Formula, Symmetry, Case, Functional, Remark, Result, measured
Cs2CO3, P21/c, -, revTPSS, -, formation energy per atom -1.74 eV atom⁻¹, formation enthalpy -271.88 kcal/mol (298 K)
MnP-type PtGe, -, -, DFT-r2SCAN, -, formation energy per atom -0.48 eV atom⁻¹, formation enthalpy -91 kJ/mol (by direct synthesis calorimetry)
alpha-GaN, -, -, DFT-HSE06, -, top Γ-point phonon frequency ν_max with the long-range dipole-dipole (LO-TO) correction 753 cm-1, "zone-centre LO phonon 740 cm⁻¹ (wurtzite, single crystal, 298 K, E1, Raman scattering)"
rock-salt RbF, Fm-3m, -, revPBE+D3, -, compressional wave velocity v_p 3.33 km s⁻¹; transverse sound velocity 1.87 km s⁻¹; Debye temperature 213 K, "longitudinal speed of sound 3.42 km/s (rock salt, polycrystal), transverse speed of sound 1.828 km/s (rock salt, 295 K, Hill average of single-crystal constants, ultrasonic pulse), Debye temperature 216 K (NaCl structure, 298 K, from Debye-Waller factors, X-ray/neutron diffraction or Mossbauer)"
Cs1 Dy1 Te3 Zn1, Cmcm, on the r2SCAN+rVV10 structure, HISS, 4f levels left out, "calculated smallest direct band-gap energy E_g,dir 2.36 eV", band gap 2.12 eV (approximate value)
hydroxyl topaz (Al2SiO4(OH)2), Pnma, -, BEEF-vdW, -, bulk modulus 146 GPa, -
SmNbO4, C2/c, -, r2SCAN+D4, -, formation energy per atom -3.49 eV atom⁻¹, -
Hf2SnC MAX phase, P63/mmc, -, r2SCAN+D4, -, elastic stiffness constant C33 268 GPa; elastic stiffness constant C44 106 GPa; elastic stiffness constant C66 97.9 GPa, -
Be1 F4 Li2, R-3, -, DFT-r2SCAN, -, formation energy per atom -3.33 eV atom⁻¹, formation enthalpy -543.4 kcal/mol (298 K)
Mn7 O12 Si1, I4_1/acd, -, PBE0, -, "calculated smallest direct band-gap energy E_g,dir 2.63 eV", -
Fe3Si, Fm-3m, -, revTPSS, -, elastic stiffness constant C33 326 GPa; elastic stiffness constant C44 176 GPa; elastic stiffness constant C66 176 GPa, "C44 135 GPa (single crystal, 293 K, ultrasonic)"
chalcopyrite AgGaS2, I-42d, -, DFT-PBE, -, unit-cell parameter a 5.778 angstrom; cell parameter along the c axis 10.627 angstrom, "a = 5.755, c = 10.28 Å (chalcopyrite, 298 K)"
tetragonal Na3SbS4, P-42_1c, -, r2SCAN-L, -, formation energy per atom -0.91 eV atom⁻¹, -
Rh1 Ti1, P4/mmm, -, BLYP, -, magnetization M 0.00 μB per atom, -
O3-LiVO2, -, -, BLYP, in its own antiferromagnetic order, magnetization M 0.00 μB per atom, -
phenakite (Be2SiO4), -, -, "PBEsol, at 300 K with vibrations, on the crystal relaxed again in that", -, volume per atom 8.9 Å^3/atom, volume 8.85 Å³/atom (diffraction)
CdCr2S4 thiospinel, -, on the r2SCAN structure, B3LYP, -, calculated energy band gap 2.25 eV, "optical gap 1.6 eV (spinel, 298 K)"
Cl1 In1 S4 Sb2, C2/m, -, AM05, -, volume per atom 24.9 Å^3/atom, "volume 24.32 Å³/atom (293 K, diffraction)"
Heusler Ru2TiSn, Fm-3m, -, AM05, -, formation energy per atom -0.59 eV atom⁻¹, -
zinc-blende CdSe, -, -, r2SCAN+D4, -, unit-cell parameter a 6.111 angstrom, "a = 6.05 Å (sphalerite, 298 K)"
Cl4 Zr1, P2/c, -, revPBE, it relaxed far from the starting structure, "calculated smallest direct band-gap energy E_g,dir 3.78 eV", -
Eu1 P2 Zn2, P-3m1, -, r2SCANh, -, calculated energy band gap 0.38 eV, -
bunsenite (NiO), -, on the r2SCAN+U structure, G0W0 from r2SCAN+U, -, calculated energy band gap 4.40 eV, "band gap 4.0 eV (NaCl type, approximate experimental value)"
orthorhombic perovskite LaInO3, -, on the r2SCAN structure, "G0W0 from r2SCAN, plus r2SCAN's shift by spin-orbit coupling", -, "calculated smallest direct band-gap energy E_g,dir 4.70 eV", -
Bi2 Mn1 Te4, R-3m, -, HSEsol, -, elastic stiffness constant C33 34.3 GPa; elastic stiffness constant C44 19.8 GPa; elastic stiffness constant C66 25.6 GPa, -
B2 Ho1, P6/mmm, -, vdW-DF-cx, -, volume per atom 11.8 Å^3/atom, volume 11.85 Å³/atom (diffraction)
full-Heusler Fe2MnSi, -, -, revPBE, in its own antiferromagnetic order, magnetization M 0.00 μB per atom, saturation moment per atom 0.625 μB (isothermal magnetization at 100 K)
full-Heusler Ni2VSn, -, -, vdW-DF2, -, V spin moment 1.23 Bohr magnetons, -
EuO, Fm-3m, -, BEEF-vdW, -, volume per atom 16.9 Å^3/atom, volume 17.01 Å³/atom (diffraction)
I2 Mo1, Cmce, -, AM05, it relaxed far from the starting structure, magnetization M 0.00 μB per atom, -
rhombohedral BiI3, -, -, r2SCAN+D3, -, volume per atom 43.6 Å^3/atom, volume 42.23 Å³/atom (diffraction)
CrB-type NbB, -, -, BEEF-vdW, -, volume per atom 11.5 Å^3/atom, volume 11.39 Å³/atom (diffraction)